Simulation summary

Formula, Space group, System, Method, Result, experiment
potassium aluminium tetrafluoride, I-4m2, -, GGA-PBE, a-axis lattice constant 7.321 angstrom; density 2.362 g/cm^3; mean nearest-neighbor separation 1.900 angstrom; separation of the closest pair of atoms 1.716 angstrom, -
Sn3Ge5Si4, P3m1, "Al-for-Sn substitution (next to 3 Ge and 1 Si), doped with 16.7% aluminum", r²SCAN, a-axis lattice constant 4.061 angstrom; c-axis lattice parameter 20.38 angstrom; average nearest-neighbor distance at the 4-coordinate dopant site 2.503 angstrom; atomic volume change ΔΩ/Ω0 -1.774 %, -
Hf4ZrNbN6, P3m1, "Pb-for-Hf substitution (site 1 of 4), doped with 25% lead", r²SCAN, a-axis lattice constant 3.213 angstrom; c-axis lattice parameter 17.48 angstrom; average nearest-neighbor distance at the 6-coordinate dopant site 3.103 angstrom; atomic volume change ΔΩ/Ω0 13.57 %, -
CsRbCl2, P4/mmm, -, GGA-PBEsol, a-axis lattice constant 4.760 angstrom; c-axis lattice parameter 6.731 angstrom; density 3.150 g/cm^3; mean nearest-neighbor separation 3.365 angstrom; separation of the closest pair of atoms 3.365 angstrom, -
Pt2Al3, P-3m1, -, GGA-PBEsol, a-axis lattice constant 4.200 angstrom; c-axis lattice parameter 5.192 angstrom, "a = 4.207, c = 5.173 Å (Ni2Al3 type, powder XRD with LaB6 standard)"
GeSi3O8, C2, -, r²SCAN, a-axis lattice constant 7.057 angstrom; cell parameter along the b axis 7.053 angstrom; c-axis lattice parameter 6.927 angstrom, -
manganese monotelluride, P-3m1, "Cd-for-Mn substitution, substitution level 1/18", GGA-PBEsol, a-axis lattice constant 4.028 angstrom; c-axis lattice parameter 6.287 angstrom; average nearest-neighbor distance at the 8-coordinate dopant site 2.971 angstrom; atomic volume change ΔΩ/Ω0 2.818 %, -
Ni2TlS2, I4/mmm, -, GGA-PBEsol, a-axis lattice constant 3.713 angstrom; c-axis lattice parameter 12.56 angstrom, "a = 3.79, c = 12.77 Å (ThCr2Si2-type tetragonal, 300 K, powder XRD)"
In5AlN6, R3, -, GGA-PBE, a-axis lattice constant 6.065 angstrom; c-axis lattice parameter 16.97 angstrom, -
Zn5S4Se, Cm, -, GGA-PBEsol, a-axis lattice constant 6.626 angstrom; cell parameter along the b axis 3.825 angstrom; c-axis lattice parameter 15.82 angstrom, -
BN, P-6m2, "C substituting for N (site 1 of 2), 4.17% C", r2SCAN+rVV10, a-axis lattice constant 2.510 angstrom; c-axis lattice parameter 6.444 angstrom; average nearest-neighbor distance at the 3-coordinate dopant site 1.509 angstrom; atomic volume change ΔΩ/Ω0 0.591 %, -
dipalladium silicide, P-62m, -, GGA-PBEsol, a-axis lattice constant 6.468 angstrom; c-axis lattice parameter 3.455 angstrom; density 9.589 g/cm^3; mean nearest-neighbor separation 2.457 angstrom; separation of the closest pair of atoms 2.408 angstrom, "a = 6.497 Å (Fe2P type (C22), Pd-rich limit), density = 9.46 g/cm³ (hexagonal, large cell)"
strontium zirconium trioxide, Imma, "Bi-for-Zr substitution, substitution level 1/6", GGA-PBE, a-axis lattice constant 5.914 angstrom; cell parameter along the b axis 8.294 angstrom; c-axis lattice parameter 5.909 angstrom; average nearest-neighbor distance at the 6-coordinate dopant site 2.229 angstrom; atomic volume change ΔΩ/Ω0 2.262 %, -
WMoS4, Pmmn, -, r2SCAN+D3(BJ), a-axis lattice constant 3.169 angstrom; cell parameter along the b axis 12.36 angstrom; c-axis lattice parameter 5.491 angstrom; density 6.301 g/cm^3; mean nearest-neighbor separation 2.400 angstrom; avg. interlayer spacing 6.178 angstrom, -
Hg4TeS3, P-43m, "I-for-Te substitution, substitution level 1/4", r²SCAN, a-axis lattice constant 6.120 angstrom; average nearest-neighbor distance at the 4-coordinate dopant site 3.053 angstrom; atomic volume change ΔΩ/Ω0 1.334 %, -
RbCa2AsSe, I-4m2, -, r²SCAN, a-axis lattice constant 4.976 angstrom; c-axis lattice parameter 16.40 angstrom, -